CsTlClI(110) slab (space group No. 99), 10.2 Å thick film
functional: PBEsol
computed band-gap energy: 2.74 eV

HfNbO4 (space group No. 115)
functional: r2SCAN
computed band-gap energy: 0.00 eV

trigonal Te(0001) slab, 6.0 Å thick film
functional: PBE
computed band-gap energy: 0.51 eV
measured: bulk Te (P3121): band gap = 0.32 eV (298 K)

BiSbSe2Te (space group No. 160)
functional: r²SCAN+D4
computed band-gap energy: 0.56 eV
measured: BiSbSe2Te (alloy, R-3m): band gap = 0.26 eV (5 K, onset of infrared transmittance)

ordered CrBr0.5Cl2.5, two-dimensional structure
functional: PBE+rVV10L+U
computed band-gap energy: 2.54 eV

SnZnSSe (space group P3m1)
functional: PBE
computed band-gap energy: 1.17 eV

SnSSe (space group No. 186)
functional: HSEsol
computed band-gap energy: 1.18 eV
measured: SnSSe (alloy, P-3m1): band gap = 1.59 eV (nanostructure, diffuse reflectance)

TaNbO5 (space group Pmn21), (100) surface, 9.5 Å film
functional: HSE06@PBE
computed band-gap energy: 4.08 eV

ordered Zr0.5Ti0.5O2(110) slab (space group No. 12), 7.3 Å thick film
functional: PW91
computed band-gap energy: 3.37 eV
measured: bulk Zr0.5Ti0.5O2 (alloy, Pbcn): band gap = 3.65 eV (diffuse reflectance at room temperature)

ordered Mg0.5Hg0.5Se (space group No. 160)
functional: PBE
computed band-gap energy: 0.19 eV

Ti3MoCN (space group Imm2), (010) surface, 6.3 Å film
functional: PBE+rVV10L
computed band-gap energy: 0.00 eV

TiSi3C4 (space group P3m1)
functional: LDA
computed band-gap energy: 0.96 eV

Hf2TiS6 (space group No. 12)
functional: HSE06
computed band-gap energy: 1.28 eV

SrCaGaTaO6 (space group No. 82)
functional: LDA
computed band-gap energy: 4.36 eV

BiAsSe2Te (space group No. 160), two-dimensional structure, 1L
functional: HSE06@PBE
computed band-gap energy: 1.51 eV

Zr2InC MAX phase(10-10) slab (space group No. 194), 11.5 Å thick film
functional: PBEsol
computed band-gap energy: 0.00 eV

ZrHfO4 (space group P2/c)
functional: HSE06@PBE
computed band-gap energy: 6.07 eV

vacancy-ordered double perovskite Cs2SnI6(111) slab, 20.9 Å thick film
functional: r2SCAN
computed band-gap energy: 0.62 eV

α-cristobalite SiO2 (space group P41212), (001) surface, 15.8 Å film
functional: r2SCAN
computed band-gap energy: 4.49 eV
measured: bulk SiO2 (P3121): band gap = 8.6 eV (XPS valence edge plus core-level electron energy loss onset)

D022 TaPd3(100) slab, 5.9 Å thick film
functional: PBE
computed band-gap energy: 0.00 eV

InGaAlAs3 (space group P3m1), (11-20) surface, 10.4 Å film
functional: LDA
computed band-gap energy: 0.84 eV

delta-GaSe (space group No. 186), two-dimensional structure, number of layers: 4
functional: HSE06@PBE
computed band-gap energy: 1.80 eV
measured: GaSe (P63mc): band gap = 3.5 eV (film, 1 layer, 77 K, scanning tunnelling spectroscopy)

PtPdTe4(001) slab (space group No. 14), 9.9 Å thick film
functional: HSE06
computed band-gap energy: 0.00 eV

Pb3SSeTe (space group P3m1), (11-20) surface, 8.6 Å film
functional: r2SCAN
computed band-gap energy: 1.29 eV

ordered Si0.5Ge0.5(010) slab (space group No. 25), 5.9 Å layer with hydrogen surface passivation
functional: HSE06@PBE
computed band-gap energy: 2.25 eV
measured: Si0.5Ge0.5 (alloy, amorphous): optical gap = 1.43 eV (film, hydrogenated a-Si,Ge:H, about 50 at.% Ge, magnetron sputtered, Tauc plot)

YScInN3 (space group C2/m)
functional: r2SCAN
computed band-gap energy: 1.66 eV

CdO, thin film exposing the (110) face, around 9 Å in thickness
functional: r2SCAN
computed band-gap energy: 0.76 eV

Cd2InSbS4Br2 (space group No. 8)
functional: r2SCAN
computed band-gap energy: 1.57 eV

ordered Sn0.2Ge0.8S0.2Te0.8(11-20) slab (space group No. 160), 4.2 Å thick film
functional: PBE
computed band-gap energy: 0.79 eV

Sc3GaAlN5 (space group I4mm)
functional: HSE03
computed band-gap energy: 1.17 eV

wurtzite ZnS(10-10) slab (space group No. 186), 13.1 Å thick film
functional: PBE+D3
computed band-gap energy: 2.33 eV
measured: bulk ZnS (2H, P63mc): band gap = 3.91 eV (2 K, gap at Gamma)

ZrO2 (space group P42/nmc)
functional: HSE06
computed band-gap energy: 5.68 eV
measured: band gap = 5.78 eV (tetragonal, direct)